r²SCAN run on TiSiC2 (space group R3m), +1% biaxial strain in the (0001) plane finished: calculated band gap = 1.6 eV
GGA-PBE run on L12 Pt3Zn (space group Pm-3m) finished: lowest zone-center optical phonon frequency (negative if imaginary) = 105.6 cm⁻¹
GGA-PBE run on BaMnCu9As4 (space group C2/m) finished: maximum local spin moment = 3.550 μB
GGA-PBE run on MnFe2Pt (space group Pmm2), +1.5% uniaxial strain along [010] finished: magnetic moment = 2.3 Bohr magnetons per atom
GGA-PBEsol run on Cd2SSe (space group P6_3mc), on the lattice of Hg2SSe finished: lowest zone-center optical phonon frequency (negative if imaginary) = 30.26 cm⁻¹
r²SCAN run on TiMoS2Se2 (space group P3m1), -1.5% uniaxial strain along [1-100] finished: calculated band gap = 0.0 eV
PBEsol+D3 run on In4Te2SeS (space group P3m1) finished: average volume per atom = 31 Å3/atom
RPBE+D3 run on Li2AuAgSn2 (space group P-6m2), -2% biaxial strain in the (0001) plane finished: average volume per atom = 19 Å3/atom
PBE+D3(BJ) run on Ga2TeSe (space group P-6m2), at 3 GPa finished: lowest zone-center optical phonon frequency (negative if imaginary) = 31.63 cm⁻¹
r2SCAN+D3(BJ) run on arsenic (space group P6_3/mmc) (remark: doubtful) finished: average DOS within approximately ±0.4 eV of the Fermi level = 0.379 states/eV per atom
r2SCAN+D3(BJ) run on yttrium monoiodide (space group P-3m1) finished: average DOS within approximately ±0.2 eV of the Fermi level = 1.454 states/eV per atom, mean carrier speed at the Fermi energy = 2.004 10⁵ m/s, G_VRH = 7.68 GPa, Hill-averaged Young's modulus = 20.84 GPa, c11 = 46.29 GPa, c12 = 31.08 GPa
Stillinger-Weber (force field) run on HgCd3S3Se (space group P3m1) finished: lowest zone-center optical phonon frequency (negative if imaginary) = 48.23 cm⁻¹
optB86b-vdW run on HfZr2N3 (space group I4/mmm), +2% biaxial strain in the (100) plane finished: average volume per atom = 12 Å3/atom
SevenNet-0 (machine-learned potential) run on CdNi2O4 (space group Fd-3m), +0.75% biaxial strain in the (110) plane finished: average volume per atom = 12 Å3/atom
AM05 run on Fe3Co5 (space group Pm) (remark: doubtful: it includes the strain energy of another functional's geometry) finished: ΔE_f = 0.0 eV per atom
HSE06@PBE run on AlBN2 (space group Cm), -0.8% biaxial strain in the (100) plane finished: calculated min. direct gap = 4.988 eV
GGA-PBEsol run on Ir2NiGe2Si (space group P3m1) finished: calculated band gap = 0.0 eV
GGA-PBE run on FeClI, two-dimensional (2D) nanosheet finished: magnetic moment = 1.3 Bohr magnetons per atom
MACE-MPA-0 (machine-learned potential) run on wurtzite tin carbide (space group P6_3mc), started as wurtzite finished: ΔE relative to P63mc = 0.55 meV/atom
r²SCAN run on HfV3S4O4 (space group Cmmm), on the lattice of HfW3S4O4 finished: average DOS within approximately ±0.4 eV of the Fermi level = 0.476 states/eV per atom, spin polarisation near the Fermi level = 84.84 %, maximum local spin moment = 1.359 μB
GGA-PBE run on CaAg (space group Cmcm) finished: average DOS within approximately ±0.2 eV of the Fermi level = 0.596 states/eV per atom, mean carrier speed at the Fermi energy = 5.560 10⁵ m/s
EAM (force field) run on nickel monoaluminide (space group P2_13) finished: lowest zone-center optical phonon frequency (negative if imaginary) = 64.14 cm⁻¹
GGA-PBEsol run on RuAsSb (space group Pmn2_1) finished: average volume per atom = 19 Å3/atom
GW (G0W0 from PBE) run on gallium antimonide finished: calculated min. direct gap = 1.023 eV [experiment: band gap = 0.81 eV (zincblende, 4 K)]